{"compound": "titanium niobium nitride Ti4NbN5", "space_group": "C2/m, monoclinic", "system": "(100) biaxial strain, ε = +1.5%", "method": "GFN1-xTB (tight binding)", "V/N [Å³/atom]": 9}
{"compound": "N2SiZn", "space_group": "P-6m2, hexagonal", "method": "optB88-vdW", "V/N [Å³/atom]": 12}
{"compound": "Ge2Sb4SeTe7", "space_group": "Cm", "system": "-0.8% uniaxial strain along [010]", "method": "r2SCAN+rVV10", "V/N [Å³/atom]": 30}
{"compound": "stannite-type Cu2Se4SnZn", "method": "r2SCAN meta-GGA", "V/N [Å³/atom]": 23, "experimental value": "volume = 22.93 Å³/atom (diffraction)"}
{"compound": "GeO7Sc2Si", "space_group": "Cm, monoclinic", "method": "DFT (PBEsol)", "V/N [Å³/atom]": 12}
{"compound": "AlAs3Ga4P2", "space_group": "R3m, rhombohedral", "method": "PET-OMat-S+D3(BJ) (machine-learned potential)", "V/N [Å³/atom]": 22}
{"compound": "ordered Ge0.5Sn0.5O", "space_group": "P4mm, tetragonal", "method": "rev-vdW-DF2", "V/N [Å³/atom]": 16}
{"compound": "lead zirconium titanium oxide Pb2ZrTiO6", "space_group": "Amm2, orthorhombic", "system": "-2% [100] uniaxial strain", "method": "DFT (PBEsol)", "V/N [Å³/atom]": 13}
{"compound": "titanium tungsten cobalt silicide Ti2WCoSi4", "space_group": "Pm, monoclinic", "method": "DFT (PBEsol)", "V/N [Å³/atom]": 14}
{"compound": "1T-NbTe2", "space_group": "P-3m1, trigonal", "method": "PBE+D3(BJ)", "V/N [Å³/atom]": 25, "experimental value": "NbTe2 (C2/m): volume = 26.20 Å³/atom (diffraction)"}
{"compound": "Ba3VO5", "space_group": "I4/mcm", "method": "SevenNet-0 (machine-learned potential)", "V/N [Å³/atom]": 18}
{"compound": "F2HIn", "space_group": "P4/mmm, tetragonal", "method": "DFT (PBE)", "V/N [Å³/atom]": 17}
{"compound": "chromium boride Cr3B4", "space_group": "Immm, orthorhombic", "system": "(100) biaxial strain, ε = +4.5%", "method": "DFT (PBEsol)", "V/N [Å³/atom]": 8, "experimental value": "unstrained Cr3B4 (Immm): volume = 8.20 Å³/atom (diffraction)"}
{"compound": "ordered InP0.2As0.8", "space_group": "Cm, monoclinic", "method": "PET-OMat-S+D3(BJ) (machine-learned potential)", "V/N [Å³/atom]": 28}
{"compound": "ScGe2TaS6", "space_group": "Fm-3m", "method": "PET-OMat-S (machine-learned potential)", "V/N [Å³/atom]": 23}
{"compound": "PtNi3Ge4", "space_group": "Cmmm", "system": "at 2 GPa", "method": "PET-OMat-S (machine-learned potential)", "V/N [Å³/atom]": 14}